Task: estimate the r²SCAN+SOC result for monoclinic Mo2HfO8 (C2/c) ([100] axis strained uniaxially by +3%).
Answer: strain-induced change in total energy 3.536 meV per atom and uniaxial stress (tension positive) 3.011 GPa

Q: What does DFT-r2SCAN give for NiAl7 (Fm-3m)?
A: The mean atomic volume is 15 Å³ per atom.

Experimentally, SiO2 (P3221) has a shear modulus of 45.6 GPa (quartz, isotropic polycrystalline average), a Young's modulus of 76 GPa (quartz, single crystal, whisker, along whisker axis), a C11 of 86.05 GPa (α-quartz, single crystal, 298 K, constant electric field), a C12 of 7.04 GPa (quartz, trigonal, single crystal, 298 K), a C13 of 11.93 GPa (α-quartz) and a C33 of 105.8 GPa (296 K, ultrasonic pulse-echo).
Q: What does DFT-PBEsol give for α-quartz SiO2 (P3221)?
A: The polycrystalline shear modulus in the Voigt-Reuss-Hill approximation is 39.55 GPa, the modulus of elasticity (Hill average) is 82.06 GPa, the elastic stiffness c11 is 75.04 GPa, the elastic stiffness c12 is 2.89 GPa, the elastic stiffness c13 is 5.72 GPa and the elastic stiffness c33 is 88.48 GPa.

Task: estimate the DFT-PBEsol result for tetragonal Pd3NiIr4Si4 (I-42m).
Answer: formation energy -0.4 eV/atom

Task: estimate the DFT-HSE06 result for rhombohedral InAg5 (R32).
Answer: lowest zone-centre optic mode frequency (negative when imaginary) 67.06 cm⁻¹

Q: What does DD-r²SCANH give for tetragonal MgNaRbCl4 (I4mm)?
A: The calculated band-gap energy is 8.1 eV.

Q: What does MACE-MPA-0 (machine-learned potential) give for trigonal Bi2O2S (P-3m1)?
A: The mean atomic volume is 19 Å³ per atom.

Task: estimate the DFT-HSE06 result for cubic Al4Pt4V3Ta (P-43m).
Answer: formation energy -0.7 eV/atom